Task: estimate the PET-OMat-S (machine-learned potential) result for C54 TiSi₂.
Answer: V/N 14.1 Å³/atom
As measured, it has a volume of 14.14 Å³/atom (diffraction).